DFT results

Within PBE+D3(BJ), a sheet of 2H-TaS2 in P63/mmc (1 layer) is found to have a work function of 5.92 eV. When TaS2 (P63/mmc) is measured, the work function is 5.6 eV.
Within DFT (r2SCAN), Au replacing Mg (Au(Mg)) (site 3 of 3) in ordered Mg0.875Zn0.125O in No. 65 (7.14% Au doping) is found to have a net spin moment of the cell of 1 μB and a largest spin moment on one atom of 0.515 μB.
Within DFT (PBEsol), a (110) slab of D03 Fe3Si (5.9 Å thick film) is found to have a work function of 4.86 eV.
Within DFT (PBE), a (001) slab of TiGeO4 in No. 113 (11.8 Å thick film) is found to have an electron affinity of 4.02 eV.
A (110) slab of Fe3Co2Pt in No. 123 (5.9 Å thick film) was studied in DFT (PBE), where its work function equals 4.85 eV.
Within DFT (PBE), Sn replacing Sb (Sn(Sb)) (next to 1 Al and 3 Ga) in InGa2Al2Sb5 in No. 160 (1 of 20 replaced) is found to have a substitution energy of 0.73 eV.
The (100) surface of La3Sc in Imm2 (5.4 Å film) was studied in AM05 (remark: doubtful: it includes the strain energy of another functional's geometry), where its surface energy equals 1.04 J/m2.
Within PBE+D3(BJ), an atomically thin sheet of ordered MoS1.5Se0.5 in No. 6 (number of layers: 1) is found to have an ionization energy of 5.72 eV.
Within PET-OMAD-S (machine-learned potential), a neutral Hf vacancy defect (Vac(Hf)) in HfTa2NbC3 in No. 160 (pure-element reservoirs, 28-atom supercell) is found to have a formation energy of 6.25 eV.
Within DFT (PBE), a neutral Si vacancy (site 2 of 2) in V6Ni16Si7 in Fm-3m (29-atom cell, from the pure elements) is found to have a formation energy of 2.46 eV.
A neutral Ru vacancy defect (Vac(Ru)) in RuCu2Al6 in No. 164 (36-atom simulation cell) was studied in DFT (r2SCAN), where its mean outward shift of the defect site's first shell of neighbours equals 0.014 Å and its largest shift of a host atom equals 0.053 Å.
Within DFT (r2SCAN), Al2PAs in Cm (remark: doubtful: it includes the strain energy of another functional's geometry) is found to have a formation energy of -0.69 eV/atom.
Within SevenNet-l3i5 (machine-learned potential), an atomically thin sheet of Ti2SnS3Se3 (remark: doubtful: the cell and its end members may not have kept one structure) is found to have an energy of mixing from TiSSe and SnSSe as such sheets of 14.66 meV/atom.
A (010) slab of ordered Zr0.5Ti0.5Si2 in No. 38 (7.2 Å thick film) was studied in DFT (PBEsol), where its work function equals 4.41 eV.
Si replacing In (Si(In)) in wurtzite InAs in No. 186 (25% Si doping) was studied in DFT (PBEsol), where its lattice constant a equals 4.282 Å, its lattice constant c equals 6.716 Å, its mean distance from the doped site to its 4 nearest neighbours equals 2.485 Å and its change in volume per atom equals -5.398 %.
Within RPBE, TiAl2 in No. 65 (remark: doubtful: it includes the strain energy of another functional's geometry) is found to have a formation energy of -0.42 eV/atom.
Within DFT (PBE), a (100)-cut slab of NaFeAs (thickness t ≈ 8 Å (ordered-cell indices)) is found to have a lattice constant a of 3.929 Å, a lattice constant b of 6.913 Å, a mean distance to the nearest neighbour of 2.518 Å and a height between the outermost atoms of 6.765 Å.
Within PBE0, a neutral N vacancy (next to 4 Al) in GaAlNP in P3m1 (under -1% of biaxial strain in the (0001) plane (on the ordered crystal's own axes), 32-atom cell) (remark: doubtful) is found to have a net spin moment of the cell of 0.500 μB and a largest spin moment on one atom of 0.060 μB.
Within DFT (PBEsol), Mo2CoNi in No. 47 (remark: doubtful: it includes the strain energy of another functional's geometry) is found to have a formation energy of 0.00 eV/atom.
AlBP2 in No. 115 was studied in AM05, where its volume equals 15.8 Å³/atom.
A neutral native Al interstitial (Al(i)) in YGa4AlN6 in No. 8 (pure-element reservoirs, 36-atom supercell) was studied in DFT (r2SCAN), where its formation energy equals 6.91 eV.
A (11-20) slab of FeSb in No. 194 (4.0 Å thick film) was studied in DFT (PBE), where its density of states within about 0.2 eV of the Fermi level equals 1.319 states/eV per atom, its spin polarisation near the Fermi level equals -59.59 % and its largest spin moment on one atom equals 2.082 μB.
Within DFT (r2SCAN), TiSSe in No. 156 is found to have a density of states within about 0.4 eV of the Fermi level of 0.209 states/eV per atom.
A (110) slab of ThSi2-type BaGe2 (5.0 Å thick film) was studied in DFT (PBE) (remark: doubtful: it includes the strain energy of another functional's geometry), where its surface energy equals 0.47 J/m2.